{"compound": "Al4AsSb3", "space_group": "I-42m", "system": "(001) biaxial strain, ε = -2.4%", "method": "PBE0@PBE", "calculated band gap Eg [eV]": 2.11}
{"compound": "rutile GeO2", "space_group": "P42/mnm", "lab value": "band gap 4.6 eV (rutile, single crystal, spectroscopic ellipsometry)", "method": "HSE06@PBE", "calculated band gap Eg [eV]": 3.91}
{"compound": "InNi2Sb", "space_group": "Immm", "method": "PBEsol", "calculated band gap Eg [eV]": 0.00}
{"compound": "cubic PTO", "method": "PBE0", "calculated band gap Eg [eV]": 3.47}